Calculated properties

Compound & Symmetry & System & experimental value & Method & Remark & Result \\
\hline
orthorhombic Ga$_{3}$BNP$_{3}$ & Amm2, orthorhombic & neutral Ga-on-B antisite, periodic cell with 48 atoms & - & AK13 & - & calculated widest gap near the Fermi level 0.693 eV; calculated gap between filled and empty levels 0.693 eV \\
tetragonal MnRh$_{2}$Al$_{3}$(101) slab & P4/mmm, tetragonal & 11.2-Å-thick slab & - & HSEsol & - & net magnetic moment 0.53 μB per atom \\
Bi$_{5}$SbS$_{3}$Te$_{6}$ & - & neutral Bi-on-S antisite (site 2 of 3) in a sheet, 30-atom simulation cell, with respect to the elemental phases & - & DFT (PBEsol) & - & formation energy 1.32 eV \\
cubic RhGaSb(110) slab & F$\bar{4}$3m, cubic & 4.3-Å-thick slab & - & r2SCAN meta-GGA & - & mean distance to the nearest neighbour 2.458 Å; distance between the film's outermost nuclei 2.830 Å; shortest distance between two atoms 2.358 Å \\
hexagonal Hf$_{2}$Mn$_{3}$Ga(10$\bar{1}$0) slab & P6$_{3}$/mmc, hexagonal & 4.2-Å-thick slab & - & r2SCAN meta-GGA & - & mean distance to the nearest neighbour 2.573 Å; distance between the film's outermost nuclei 3.586 Å; shortest distance between two atoms 2.354 Å \\
wurtzite gallium nitride & - & - & C44 = 105 GPa (single crystal, 300 K), Poisson's ratio = 0.255 (isotropic average of measured elastic constants), longitudinal speed of sound = 7.8 km/s (from the single-crystal elastic constants), transverse speed of sound = 4.44 km/s (from the single-crystal elastic constants), Debye temperature = 600 K (wurtzite) & PET-MAD-S 1.6 (machine-learned potential) & - & elastic constant C44 93.81 GPa; Poisson's ratio (Hill average) 0.257; longitudinal speed of sound in a polycrystal 7.395 km/s; transverse speed of sound in a polycrystal 4.229 km/s; elastic Debye temperature 622.1 K \\
tetragonal RuPt$_{2}$CuAl$_{2}$ & P$\bar{4}$m2, tetragonal & neutral vacant Ru site, periodic cell with 24 atoms & - & r2SCAN meta-GGA & - & density of states within about 0.4 eV of the Fermi level 0.672 states/eV per atom \\
rock-salt indium monoselenide & Fm$\bar{3}$m, cubic & Li dopant on an In site, sublattice concentration 1/16 & - & r2SCAN meta-GGA & - & density of states within about 0.4 eV of the Fermi level 0.382 states/eV per atom \\
orthorhombic CoPt$_{3}$(110) slab & Pmmm, orthorhombic & 8.8-Å-thick slab & - & DFT-LDA & doubtful: it includes the strain energy of another functional's geometry & surface energy 2.12 J/m² \\
orthorhombic HgZn$_{3}$Te$_{4}$ & Pmm2, orthorhombic & As dopant on a Te site (next to 2 Hg and 2 Zn), sublattice concentration 1/16 & - & HSE06 hybrid DFT & - & calculated widest gap near the Fermi level 1.353 eV; calculated gap between filled and empty levels 0.000 eV \\
trigonal Ta$_{3}$Mn$_{7}$FeAl & P3m1, trigonal & - & - & MS0 & - & density of states within about 0.4 eV of the Fermi level 0.919 states/eV per atom; spin polarisation near the Fermi level 20.15 %; largest spin moment on one atom 1.845 μB \\
tetragonal CaIn$_{6}$Ga & P4/mmm, tetragonal & - & - & SG4 & - & density of states within about 0.4 eV of the Fermi level 0.448 states/eV per atom \\